Computed values

| Formula | Symmetry | Method | Result | measured |
|---|---|---|---|---|
| Cs₂PtF₆ (cesium hexafluoroplatinate(IV)) | P-3m1 | DFT (r2SCAN) | crystallographic density Dx 5.66 g/cm³; formation energy with respect to competing phases -70 meV per atom; cohesive energy of the solid 3.75 eV atom⁻¹ | - |
| 60 nm of Ge with 1×10²⁰ cm⁻³ As on 1×10¹⁷ cm⁻³ Ga, after 0.012 s at 830 °C | - | r²SCAN solubilities by mass action, with pair-diffusion equations | active dopant concentration at the surface 3.68 10¹⁹ cm⁻³ | - |
| Ag₂PtF₆ | P-3 | r²SCAN, with faces that a learned potential relaxed and DFT didn't | formation energy of a 5 nm nanoparticle from MLIP-relaxed slabs (no DFT relaxation) -1.422 eV atom⁻¹ | - |
| Al knocked out of GaAs at +0.3% strain | - | DFT-PBEsol | vacancy–interstitial pair formation energy 4.00 eV | - |
| AlPO₄ (framework type CHA) with Cd and a charge-balancing H⁺ | - | PBE-D4 | host–guest binding energy for NH₃ 141 kJ mol⁻¹; host–guest binding energy for H₂O 78.3 kJ mol⁻¹; host–guest binding energy for PH₃ 84.5 kJ mol⁻¹; Df 2.9 Å | - |
| GaN: GaN with 2 Ga and 1 Mg added, in charge state +2, structure 30cc0e | - | PBEsol | ΔE vs. initial structure -0.78 eV | - |
| CoCu2Al7 | P4/mnc | DFT (r2SCAN) | ΔHf -0.26 eV atom⁻¹ | - |
| Ba₂WO₅ | Pnma | DFT (r2SCAN) | mean surface energy of the equilibrium morphology 0.58 J m-2; dominant facet family's share of the equilibrium crystal shape (ECS) area 42 %; equilibrium morphology flatness 1.06; elongation of the Wulff shape 1.55; formation energy of a 5-nanometer particle -2.874 eV atom⁻¹ | - |
| La2Pd2In | P4/mbm | DFT (r2SCAN) | crystallographic density Dx 8.09 g/cm³; formation energy with respect to competing phases -27 meV per atom; cohesive energy of the solid 4.59 eV atom⁻¹; density of states at the Fermi level 0.62 per eV per atom | - |
| SnCl₄ (tin tetrachloride) | P2₁/c | r²SCAN+rVV10 | crystallographic density Dx 3.34 g/cm³; formation energy with respect to competing phases 38 meV per atom; cohesive energy of the solid 2.89 eV atom⁻¹ | - |
| AcP | Fm-3m | r²SCAN+rVV10 | crystallographic density Dx 6.88 g/cm³; formation energy with respect to competing phases -246 meV per atom; cohesive energy of the solid 5.44 eV atom⁻¹ | - |
| double perovskite Ba₂SmSbO₆ | - | DFT (r2SCAN) | average volume per atom 15.6 Å3/atom | volume 15.37 Å³/atom (diffraction) |